With r²SCAN, we obtain for cubic strontium disilicide an energy liberated by reaction with solid Al of 0.26 eV per Al atom and a relative mass increase Δm/m0 for the first Al uptake step of 37.5 %. Calculations on P43212 Cu2S(100) on R-3m RbLaO2(10-14) with r2SCAN+rVV10 with HSE06 band edges yield a valence band offset ΔEv (positive if lower in RbLaO2) of 0.830 eV and a conduction band offset ΔEc (positive if lower in RbLaO2) of -2.60 eV. With r2SCAN+rVV10, we obtain for the Au (001)/BaO-terminated BaZrO3 (001) interface an interfacial distance of 2.67 angstrom. With r2SCAN+rVV10, we obtain for a film of tetragonal BaTiO3 (100) on Pb2OClF (010) a W_sep of 0.555 J m⁻², a smallest cross-interface atomic separation of 2.47 angstrom and an interface dipole of -0.00745 eV. Calculations on TlInS2 (R-3m) with r²SCAN yield a V/N of 24.2 Å^3/atom. In the lab, TlInS2 (R-3m) shows a volume of 23.39 Å³/atom (diffraction). Calculations on WTeS on phosphorene with r2SCAN+rVV10 with HSE06 band edges (remark: this method failed a lab check: barrier for holes) yield a valence band offset ΔEv (positive if lower in WTeS) of 0.638 eV. With r2SCAN+rVV10 with HSE06 band edges, we obtain for rhombohedral CuAlO2 (01-12)/PbZrO3 (001) a valence band offset ΔEv (positive if lower in PbZrO3) of 1.47 eV and a conduction band offset ΔEc (positive if lower in PbZrO3) of 1.44 eV. With a dielectric-dependent hybrid + spin-orbit coupling, we obtain for a β-AlGaO3/β-(Al0.375Ga0.625)2O3 heterostructure, coherently strained to (010)-oriented β-Ga2O3 a conduction band offset ΔEc (positive if lower in β-AlGaO3) of -0.318 eV, a computed Eg(β-AlGaO3) of 6.12 eV and a computed Eg(β-(Al0.375Ga0.625)2O3) of 5.78 eV.